First-principles data

MnFe2Co3 (P4/mmm, no. 123), (110) biaxial strain, ε = +2.4% by MEAM (force field) → lowest zone-center optical phonon frequency (negative if imaginary) 128.6 cm^-1
CsRbTe (P4/nmm, no. 129), (001) biaxial strain, ε = +1.5% by PBEsol+D3(BJ)-ATM → static relative permittivity 5.8
ZrAuGa (P63mc, no. 186) by HSE06 → calculated band gap 0.00 eV
ordered Zr2Se0.5S0.5 (P-6m2, no. 187) by PBEsol → K_0 122 GPa
K2YBiS4 (P2/m, no. 10), uniaxially strained by +1.5% along [100] by PET-OMAD-S (machine-learned potential) → lowest zone-center optical phonon frequency (negative if imaginary) 59.67 cm^-1
Al4N3P (Cm, no. 8) by r2SCAN → lowest zone-center optical phonon frequency (negative if imaginary) 160.0 cm^-1
NaCuSe (Cmcm, no. 63), at 6 GPa by PBEsol (remark: without LO-TO splitting) → highest optical phonon frequency at Γ 331 cm^-1
TiTa4 (R-3m, no. 166), (0001) biaxial strain, ε = -2.4% by HISS → calculated band gap 0.00 eV
C-type Lu2Si2O7, at 12 GPa by PBE0-1/3 → atomic volume 11.7 Å³/atom; vs observed: Lu2Si2O7 (C2/m) at ambient pressure: volume 12.51 Å³/atom (293 K, diffraction)
SrAuAs (P-6m2, no. 187), same cell size and shape as SrAuP by HSE06 → calculated band gap 0.00 eV
HfNiAl5 (P4/mmm, no. 123) by r2SCAN → E_form -0.46 eV/atom
Ti3NiPd2Ge3 (Amm2, no. 38), uniaxially strained by +3% along [100] by PBEsol → atomic volume 14.8 Å³/atom